PBE predicts that tetragonal W$_2$FeB$_2$ [P4/mbm, #127] has a ΔH$_f$ of -0.39 eV per atom.

vdW-DF2 predicts that Mg3S2Se [Cm] (remark: doubtful) has a harmonic mean of the directional hole effective masses of 0.787 m0.

PET-MAD-S 1.6 (machine-learned potential) gives trigonal Sn$_3$Si$_3$C$_4$Ge$_2$ [P3m1, #156] (remark: doubtful: it includes the strain energy of another functional's geometry) a ΔH$_f$ of 0.51 eV per atom.

rev-vdW-DF2 gives Sn2S3Se [P3m1] a volume of 22.8 A^3/atom.

PBE gives rhombohedral InGaMgO$_4$ [R3m, #160] a ΔH$_f$ of -1.92 eV per atom.

When BP (F-43m) is measured, the volume is 11.77 Å³/atom (diffraction). r2SCAN gives wurtzite BP a volume of 11.6 A^3/atom.

RPBE gives orthorhombic Mo$_2$RuCoSi$_2$ [Pmmm, #47] (+2.4% equibiaxial strain in (001)) a D(E) averaged from about 0.2 eV below to about 0.2 eV above E$_F$ of 0.695 states/eV per atom.

PBEsol predicts that RbNaLi2O2 [Pmn21] (+1.2% uniaxial strain along [001]) has a CBM effective mass of 0.45 m0.

SevenNet-l3i5 (machine-learned potential) gives GaAlNP [P3m1] (remark: without LO-TO splitting) a maximum zone-center phonon frequency (no LO-TO splitting) of 640 cm⁻¹.

r2SCAN predicts that Zr2CSn MAX phase [P63/mmc] (-1.5% biaxial strain in the (0001) plane) has a theoretical energy gap of 0.00 eV.

r2SCAN predicts that RuAl3 [P42/mnm] has a volume of 17.2 A^3/atom.

HSE06@PBE predicts that trigonal W$_3$MoS$_7$Se [P3m1, #156] has a theoretical smallest direct gap of 1.615 eV.

PBE gives Sr2HfFeO6 [Fm-3m] (spins alternating (111) planes) (remark: doubtful) a D(E) averaged from about 0.4 eV below to about 0.4 eV above E$_F$ of 0.337 states/eV per atom.

r2SCAN gives CoV2O3F6 [C2] a maximum local spin moment of 2.980 Bohr magnetons.

r2SCAN gives Pt4SiSn3 [Pm] a ⟨d$_{NN}$⟩ (Sn site, 8-fold coordination) of 2.880 angstrom.

PET-OMat-S (machine-learned potential) predicts that rhombohedral Cd$_3$Mg$_2$S$_4$Se [R3m, #160] (remark: without LO-TO splitting) has a maximum zone-center phonon frequency (no LO-TO splitting) of 351 cm⁻¹.

MACE-MPA-0 (machine-learned potential) predicts that hexagonal In$_2$GaAlO$_6$ [P-6m2, #187] (+1.2% equibiaxial strain in (0001)) has an energy relative to the unstrained structure of 2.928 meV atom⁻¹ and a half-trace of the in-plane stress tensor (compression negative) of 3.289 GPa.

PBE gives trigonal SnSi$_5$C$_6$ [P31m, #157] a CBM effective mass of 0.40 m0.

LAK predicts that trigonal MoSn$_2$S$_3$Se$_3$ [P3m1, #156] (remark: doubtful: it includes the strain energy of another functional's geometry) has a ΔH$_f$ of -0.38 eV per atom.

PBEsol predicts that GeSi5N8 [Pm] (-1.5% biaxial strain in the (001) plane) has a harmonic mean of the directional hole effective masses of 1.150 m0, an energy relative to the unstrained structure of 6.950 meV atom⁻¹ and a half-trace of the in-plane stress tensor (compression negative) of -6.847 GPa.

LDA gives Sc4CdPb [P-6m2] (+1% uniaxial strain along [1-100]) a D(E) averaged from about 0.2 eV below to about 0.2 eV above E$_F$ of 1.413 states/eV per atom.

PBE gives TiSiO4 [I-4] (+0.5% biaxial strain in the (110) plane) an energy relative to the unstrained structure of 0.234 meV atom⁻¹ and a half-trace of the in-plane stress tensor (compression negative) of 0.419 GPa.

GFN1-xTB (tight binding) predicts that tetragonal SnSi$_5$Ge$_6$ [P-4m2, #115] ([110]–[001] shear strain: +1.12%) (remark: doubtful: the gap is so narrow that the bands may be inverted) has a harmonic mean of the directional hole effective masses of 0.161 m0.

PBE predicts that MgZrN2 [R-3m] has a theoretical smallest direct gap of 2.092 eV.